{"formula": "erbium oxyselenide", "sg": "No. 164", "xc": "HSE06", "volume [A^3/atom]": 16.6, "experiment": "volume 16.79 Å³/atom (diffraction)"}
{"formula": "CdI2-type magnesium iodide", "xc": "r²SCAN+rVV10", "volume [A^3/atom]": 34.3, "experiment": "volume 34.18 Å³/atom (150 K, diffraction)"}
{"formula": "barium bromate", "sg": "No. 43", "xc": "r2SCAN", "volume [A^3/atom]": 18.1, "experiment": "Ba(BrO3)2 (C2/c): volume 17.99 Å³/atom (diffraction)"}
{"formula": "PaLi3O4", "sg": "No. 139", "xc": "r2SCAN", "volume [A^3/atom]": 10.7}